First-principles data

## cubic Rb<sub>2</sub>PdCuF<sub>6</sub> [Fm-3m]
GGA-PBEsol results
volume per atom: 14.3 Å3/atom

## AlIn3S8 [Cm]
rVV10 results
volume per atom: 22.5 Å3/atom

## triclinic AgCuZnSiTeSe<sub>3</sub> [P1]
HSE results
volume per atom: 24.3 Å3/atom

## monoclinic GaNbO<sub>4</sub> (gallium orthoniobate) [P2/c]
SevenNet-l3i5 (machine-learned potential) results
volume per atom: 11.1 Å3/atom
experiment: GaNbO4 (C2): volume = 12.59 Å³/atom (diffraction)

## Mg2C [Fm-3m], +1.5% biaxial strain in the (110) plane
r²SCAN+D4 results
volume per atom: 13.5 Å3/atom

## trigonal In<sub>3</sub>Ga<sub>3</sub>P<sub>4</sub>Sb<sub>2</sub> [P3m1]
r²SCAN+rVV10 results
volume per atom: 25.5 Å3/atom

## orthorhombic Pb<sub>2</sub>OFI [Cmme]
r²SCAN+rVV10 results
volume per atom: 23.4 Å3/atom

## rhombohedral NiO (nickel monoxide) [R-3m], -1.5% axial strain in the [11-20] direction
GGA-PBEsol results
volume per atom: 8.7 Å3/atom
experiment: unstrained NiO (Fm-3m): volume = 9.08 Å³/atom (diffraction)

## Mo6GeSi2 [P-62m]
HSEsol results
volume per atom: 14.4 Å3/atom

## orthorhombic ordered Zr<sub>0.5</sub>Ti<sub>0.5</sub>S<sub>2</sub> [Imma]
r²SCAN results
volume per atom: 21.8 Å3/atom

## RuPtRhAl3 [Amm2]
PET-MAD-S 1.6 (machine-learned potential) results
volume per atom: 14.1 Å3/atom

## cubic Hf<sub>3</sub>ZrC [Pm-3m]
vdW-DF-C09 results
volume per atom: 18.6 Å3/atom

## orthorhombic TaNbWMn [Imm2]
HSE results
volume per atom: 15.5 Å3/atom

## rhombohedral ScIn<sub>2</sub>AlN<sub>4</sub> [R-3m]
OFR2 results
volume per atom: 11.2 Å3/atom

## monoclinic MgHgCd<sub>2</sub>Te<sub>4</sub> [Cm]
r²SCAN results
volume per atom: 35.0 Å3/atom

## cubic CaAl<sub>2</sub>La [Fm-3m]
r²SCAN+D4 results
volume per atom: 26.4 Å3/atom

## tetragonal Y<sub>2</sub>ZnGeN<sub>4</sub> [I-4]
LDA results
volume per atom: 13.9 Å3/atom

## orthorhombic PdAu<sub>5</sub> [Cmmm]
EAM (force field) results
volume per atom: 16.6 Å3/atom

## rhombohedral La<sub>2</sub>ZnPdO<sub>6</sub> [R-3]
r²SCAN+rVV10 results
volume per atom: 12.2 Å3/atom

## monoclinic PtTe<sub>5</sub> [P2/m]
HISS results
volume per atom: 29.6 Å3/atom

## tetragonal LiZn<sub>2</sub>ScSe<sub>4</sub> [I-42m], 1 GPa
GGA-PBEsol results
volume per atom: 23.3 Å3/atom

## monoclinic Rb<sub>3</sub>Cr<sub>3</sub>SeS<sub>5</sub> [Cm]
HSE results
volume per atom: 22.1 Å3/atom

## cubic MgMo<sub>2</sub>Se<sub>4</sub> [Fd-3m]
HSE results
remark: not the ground state
volume per atom: 23.8 Å3/atom

## rhombohedral ScIn<sub>3</sub>GaN<sub>5</sub> [R3m], (0001) plane strained biaxially by -1.5%
GGA-PBEsol results
volume per atom: 14.1 Å3/atom

## rhombohedral Ba<sub>2</sub>AgAs [R3m]
PET-OMat-S (machine-learned potential) results
volume per atom: 41.3 Å3/atom

## tetragonal ordered In<sub>0.25</sub>Al<sub>0.75</sub>As [I4/mmm]
r²SCAN results
volume per atom: 19.5 Å3/atom

## L12 Pt<sub>3</sub>Al
LDA results
volume per atom: 14.2 Å3/atom

## orthorhombic Al<sub>2</sub>Ga<sub>2</sub>P<sub>2</sub>BiSb [Pmm2]
LDA results
volume per atom: 24.2 Å3/atom

## Al5P2AsBi2 [C2]
GGA-PBEsol results
volume per atom: 24.9 Å3/atom

## tetragonal Cs<sub>2</sub>AlBr<sub>5</sub> [P4/mmm]
r²SCAN results
volume per atom: 38.9 Å3/atom

## trigonal Li<sub>3</sub>LaAs<sub>2</sub> [P-3m1]
HSE results
volume per atom: 19.1 Å3/atom

## OsNO2F6 [Cmmm], at 6 GPa
rVV10 results
volume per atom: 11.3 Å3/atom